Calculated properties

According to HSE, neutral oxygen at an interstitial site in tetragonal ordered YIn₁.₅Al₁.₅N₄ [P4̄, no. 81] (periodic cell with 32 atoms) has a theoretical maximum gap around the Fermi energy of 1.440 eV and a theoretical ε(lowest unoccupied) − ε(highest occupied) of 1.440 eV.
At the PBE0 level, a neutral bromine vacancy (site 2 of 2) in rhombohedral Na₂CdSnBr₆ [R3, no. 146] (periodic cell with 30 atoms) shows a theoretical maximum gap around the Fermi energy of 2.019 eV, a theoretical ε(lowest unoccupied) − ε(highest occupied) of 1.243 eV, a cell spin magnetic moment of 1 μB and a maximum spin magnetic moment on a single atom of 0.395 μB.
At the r²SCAN level, a gold dopant on an indium site in delafossite AgInO₂ [R3̄m, no. 166] (1/7 substitution) shows a theoretical maximum gap around the Fermi energy of 0.384 eV and a theoretical ε(lowest unoccupied) − ε(highest occupied) of 0.384 eV. In the lab, undoped AgInO2 (R-3m) shows an optical gap of 1.9 eV (optical onset).
According to HSE, an oxygen dopant on a sulfur site (next to 6 Sr) in tetragonal Sr₄PbS₅ [I4/mmm, no. 139] (1/25 substitution) has a theoretical maximum gap around the Fermi energy of 1.954 eV and a theoretical ε(lowest unoccupied) − ε(highest occupied) of 1.954 eV.
According to GGA-PBEsol, a neutral gallium vacancy (site 1 of 3) in monoclinic ordered Ga₀.₅Al₀.₅As [Pm, no. 6] (periodic cell with 48 atoms) has a theoretical maximum gap around the Fermi energy of 0.950 eV and a theoretical ε(lowest unoccupied) − ε(highest occupied) of 0.000 eV.
At the HSE level, a neutral O vacancy (4-fold site) in CuTi2O5 [C2/c] (32-atom cell) (remark: doubtful: a hybrid seldom loses a moment, so this one has probably kept a false state from its start) shows a theoretical maximum gap around the Fermi energy of 0.654 eV, a theoretical ε(lowest unoccupied) − ε(highest occupied) of 0.654 eV, a cell spin magnetic moment of 0.000 μB and a maximum spin magnetic moment on a single atom of 0.753 μB.
According to HSE, a lead dopant on a silicon site (site 2 of 2) in tetragonal ordered TiPtGe₀.₂₅Si₀.₇₅ [I4̄2m, no. 121] (1/6 substitution) has a theoretical maximum gap around the Fermi energy of 1.606 eV and a theoretical ε(lowest unoccupied) − ε(highest occupied) of 1.606 eV.
At the HSE level, orthorhombic Sr₃Sn₂O₇ [Cmcm, no. 63] shows a theoretical maximum gap around the Fermi energy of 4.111 eV and a theoretical ε(lowest unoccupied) − ε(highest occupied) of 4.111 eV.
At the HSE12 level, a neutral gallium vacancy (site 2 of 3) in triclinic Ga₃Al₃PAs₅ [P1, no. 1] (periodic cell with 24 atoms) (remark: doubtful: the moment doesn't fit the electron count, so bands are partly filled on this k-mesh) shows a theoretical maximum gap around the Fermi energy of 0.971 eV, a theoretical ε(lowest unoccupied) − ε(highest occupied) of 0.000 eV, a cell spin magnetic moment of 1.5 μB and a maximum spin magnetic moment on a single atom of 0.347 μB.
According to HSE, a neutral magnesium interstitial in monoclinic ordered Mg₀.₂Hg₀.₈Te [Cm, no. 8] (periodic cell with 30 atoms) has a theoretical maximum gap around the Fermi energy of 0.511 eV and a theoretical ε(lowest unoccupied) − ε(highest occupied) of 0.000 eV.
According to HSE, neutral hydrogen at an interstitial site in rhombohedral RuAgBi₂O₆ [R3, no. 146] (periodic cell with 30 atoms) has a theoretical maximum gap around the Fermi energy of 0.631 eV, a theoretical ε(lowest unoccupied) − ε(highest occupied) of 0.631 eV, a cell spin magnetic moment of 8 μB and a maximum spin magnetic moment on a single atom of 1.720 μB.
At the HSE level, rhombohedral AgInSe₂ [R3̄m, no. 166] shows a theoretical maximum gap around the Fermi energy of 0.278 eV and a theoretical ε(lowest unoccupied) − ε(highest occupied) of 0.278 eV. As measured, AgInSe2 (I-42d) has a band gap of 1.24 eV (single crystal, 80 K, optical absorption edge).
At the HSE level, a hafnium dopant on a gadolinium site in half-Heusler GdNiSb (1/8 substitution) shows a theoretical maximum gap around the Fermi energy of 0.228 eV, a theoretical ε(lowest unoccupied) − ε(highest occupied) of 0.000 eV and a maximum spin magnetic moment on a single atom of 6.921 μB.
At the DD-RSH-CAM level, a neutral S vacancy (next to 2 Cd and 3 Pb) in Pb3CdS4 [Imm2] (24-atom cell) shows a theoretical maximum gap around the Fermi energy of 1.021 eV and a theoretical ε(lowest unoccupied) − ε(highest occupied) of 1.021 eV.
According to GGA-PBEsol, triclinic Pb₂AuI₇ [P1̄, no. 2] (remark: doubtful) has a theoretical maximum gap around the Fermi energy of 0.877 eV.
According to mTASK, a neutral zinc vacancy in trigonal ordered Mg₀.₅Hg₀.₂₅Zn₀.₂₅Te [P3m1, no. 156] (periodic cell with 32 atoms) (remark: doubtful: the moment doesn't fit the electron count, so bands are partly filled on this k-mesh) has a theoretical maximum gap around the Fermi energy of 1.357 eV and a theoretical ε(lowest unoccupied) − ε(highest occupied) of 0.000 eV.
At the LC-ωPBE level, W substituting for Mo in Pb2MoO5 [C2/m] (16.7% W) (remark: doubtful: the cell isn't fully relaxed) shows a theoretical maximum gap around the Fermi energy of 8.922 eV and a theoretical ε(lowest unoccupied) − ε(highest occupied) of 8.922 eV. When undoped Pb2MoO5 (C2/m) is measured, the band gap is 4.25 eV (single crystal, optical absorption edge).
At the r²SCAN level, Li2InGaS4 [I-4] shows a theoretical maximum gap around the Fermi energy of 3.099 eV and a theoretical ε(lowest unoccupied) − ε(highest occupied) of 3.099 eV.
According to r2SCAN+rVV10, W substituting for Ti in geikielite (MgTiO3) [R-3] (1 in 8) has a theoretical maximum gap around the Fermi energy of 3.333 eV and a theoretical ε(lowest unoccupied) − ε(highest occupied) of 0.000 eV. In the lab, undoped MgTiO3 (R-3) shows a band gap of 3.7 eV (298 K).
According to HISS+SOC, orthorhombic Cs₂Pt₃Te₄ [Fmmm, no. 69] has a theoretical maximum gap around the Fermi energy of 2.086 eV and a theoretical ε(lowest unoccupied) − ε(highest occupied) of 2.086 eV.
At the r2SCAN+SOC level, Mn substituting for Pt in PtN2 [Pa-3] (12.5% Mn) shows a theoretical maximum gap around the Fermi energy of 0.764 eV and a theoretical ε(lowest unoccupied) − ε(highest occupied) of 0.764 eV.
According to r2SCAN+SOC, a platinum dopant on a vanadium site in B-V₂O₅ (dopant: Pt, 25%) has a theoretical maximum gap around the Fermi energy of 0.784 eV and a theoretical ε(lowest unoccupied) − ε(highest occupied) of 0.050 eV. In the lab, undoped V2O5 (Pmmn) shows a band gap of 2.2 eV (indirect).
At the HSE level, a neutral O vacancy (site 3 of 8) in Cd3ZnSn2O8 [Pm] (28-atom cell) shows a theoretical maximum gap around the Fermi energy of 0.860 eV and a theoretical ε(lowest unoccupied) − ε(highest occupied) of 0.860 eV.
At the vdW-DF-cx level, a gallium dopant on a lead site (site 1 of 2) in rhombohedral Pb₂HfSnO₆ [R3, no. 146] (1/6 substitution) (remark: doubtful) shows a theoretical maximum gap around the Fermi energy of 0.909 eV.
According to HSE, a calcium dopant on a sodium site in rhombohedral NaSc₂BiO₆ [R3, no. 146] (1/4 substitution) (remark: doubtful: the moment doesn't fit the electron count, so bands are partly filled on this k-mesh) has a theoretical maximum gap around the Fermi energy of 3.010 eV, a theoretical ε(lowest unoccupied) − ε(highest occupied) of 0.000 eV, a cell spin magnetic moment of 0.750 μB and a maximum spin magnetic moment on a single atom of 0.051 μB.
At the r2SCAN+D4 level, a neutral gallium vacancy (site 5 of 5) in orthorhombic ordered GaP₀.₁₂₅As₀.₈₇₅ [Pmm2, no. 25] (periodic cell with 32 atoms) shows a theoretical maximum gap around the Fermi energy of 0.676 eV and a theoretical ε(lowest unoccupied) − ε(highest occupied) of 0.000 eV.
At the DFT-LDA level, monoclinic ordered NaAlS₀.₅Se₁.₅ [C2, no. 5] shows a theoretical maximum gap around the Fermi energy of 2.713 eV and a theoretical ε(lowest unoccupied) − ε(highest occupied) of 2.713 eV.
According to optB86b-vdW, a neutral S vacancy (site 8 of 9) in a sheet of W2Mo3S9Se (30-atom cell) has a theoretical maximum gap around the Fermi energy of 0.943 eV and a theoretical ε(lowest unoccupied) − ε(highest occupied) of 0.943 eV.
At the GGA-PBEsol level, tetragonal CuZn₂AlTe₄ [I4̄2m, no. 121] shows a theoretical maximum gap around the Fermi energy of 1.145 eV and a theoretical ε(lowest unoccupied) − ε(highest occupied) of 1.145 eV.
According to HSE, S substituting for As (site 6 of 8) in In3GaAl4As8 [Pm] (1 in 16) has a theoretical maximum gap around the Fermi energy of 1.256 eV and a theoretical ε(lowest unoccupied) − ε(highest occupied) of 0.000 eV.
According to RS-DDH, a manganese dopant on a tin site in orthorhombic Sr₂SnO₄ [Cmce, no. 64] (1/4 substitution) has a theoretical maximum gap around the Fermi energy of 4.675 eV, a theoretical ε(lowest unoccupied) − ε(highest occupied) of 4.675 eV, a cell spin magnetic moment of 3 μB and a maximum spin magnetic moment on a single atom of 2.777 μB. Measurements on undoped Sr2SnO4 (Cmce) find an optical gap of 4.6 eV (roughly, at an unstated temperature, by optical absorption).
According to PBE0-1/3, a tellurium dopant on a sulfur site (site 3 of 5) in orthorhombic ordered MgPb₂S₂.₅Se₀.₅ [Pmm2, no. 25] (1/20 substitution) has a theoretical maximum gap around the Fermi energy of 2.200 eV and a theoretical ε(lowest unoccupied) − ε(highest occupied) of 2.200 eV.